Formula  Symmetry  System  Method  Remark  Volume per atom [A^3/atom]  expt.
triclinic ScAl3P4S12Se4  P1  -  r2SCAN  -  24.1  -
tetragonal Ba2AgSbO6  I4/m  -2.4% axial strain in the [001] direction  r2SCAN  -  14.4  -
FeZn6  Fm-3m  +3% biaxial strain in the (111) plane  LDA  -  13.9  -
monoclinic In2GaTeSe2  Cm  -1% axial strain in the [100] direction  rev-vdW-DF2  -  30.1  -
monoclinic TiVN2  C2/m  +0.75% axial strain in the [001] direction  PBEsol  -  9.0  -
Pt3Nb2S8  P-3m1  -  rVV10  -  25.6  -
tetragonal Ni4Au5  I4/mmm  -  EAM (force field)  -  14.5  -
SbNSe  P21/c  -1% biaxial strain in the (001) plane  rev-vdW-DF2  -  30.6  -
In4AuSb5  R-3m  -  PET-MAD-S 1.6 (machine-learned potential)  -  27.3  -
ZrTiGe  P-62m  at 10 GPa  vdW-DF2  -  18.4  -
tetragonal CaAl2Te4  P-42m  -  PBEsol  -  35.9  -
MgLa2SnO6  R-3  -  PBEsol  -  12.8  -
trigonal SrMnSeO6  P312  -  MACE-MPA-0+D3(BJ) (machine-learned potential)  -  12.8  -
trigonal ordered Ga0.5Al1.5NP  P3m1  -  PBEsol  -  15.3  -
tetragonal GeTiO3  P4mm  at p = 16 GPa  SCAN  -  10.9  -
hexagonal ordered Cd0.5Zn0.5S0.5Se0.5  P63mc  -  vdW-DF-C09  -  24.0  -
BaMg2Au2  I4/mmm  +0.75% uniaxial strain along [001]  r2SCAN  -  25.3  -
tetragonal NiRuAl3  I4mm  -  PET-OMat-S (machine-learned potential)  -  13.3  -
tetragonal LaCuTiO4  P4/nmm  at p = 9 GPa  PET-OMAD-S (machine-learned potential)  doubtful: it relaxed to a cell whose proportions differ from the given one's by over 8%  11.6  -
C15 ZrCo2  Fd-3m  ε_biax = +1% in the (001) plane  EAM (force field)  -  14.0  unstrained ZrCo2 (Fd-3m): volume = 13.89 Å³/atom (diffraction)
tetragonal Sc3RhCo2  I4/mmm  at p = 1.5 GPa  MACE-MPA-0 (machine-learned potential)  -  15.7  -
rhombohedral TaWCSi  R3m  -  r2SCAN  -  13.5  -
monoclinic K3BBi2  C2/c  -  HSE06  -  39.4  -
Ti3Mo5  P4/mmm  -  LDA+SOC  -  14.9  -